DFT results

[SevenNet-l3i5 (machine-learned potential)] Bi3Sb5 (space group Cm), 58% unlike-species pairs, Cm ordering: volume = 34.1 Å³ per atom
[PET-OMat-S (machine-learned potential)] Mn3Co6In2Sb (space group P-3m1): volume = 13.4 Å³ per atom
[DFT (PBEsol)] BaSrZrTiO6 (space group Pmm2), (001) plane strained biaxially by +4.5%: volume = 14.2 Å³ per atom
[rev-vdW-DF2] Ge2BiSb3Te8 (space group R3m), -1.5% biaxial strain in the (0001) plane: volume = 31.1 Å³ per atom
[DFT (PBE)] Ba2NbSnO6 (space group P4/mmm), P = 15 GPa: volume = 13.3 Å³ per atom
[DFT (r2SCAN)] CsCl-type caesium iodide (space group Pm-3m): volume = 49.1 Å³ per atom; vs observed: volume 47.62 Å³/atom (diffraction)
[DFT (PBEsol)] WC-type niobium mononitride (space group P-6m2), under uniaxial strain of +1% in the [1-100] direction: volume = 10.7 Å³ per atom; vs observed: unstrained NbN (P-6m2): volume 10.44 Å³/atom (diffraction)
[rev-vdW-DF2] TiSiCSn (space group Pmm2): volume = 17.4 Å³ per atom